Simulation summary

crystal; symmetry; method; result; experiment
orthorhombic LaGaO3; Pnma; vdW-DF3-opt2; cell volume per atom 11.9 Å³ per atom; volume = 11.74 Å³/atom (diffraction)
Tl2BiP2S7; #15; r²SCAN0; calculated minimum direct energy gap 3.90 eV; -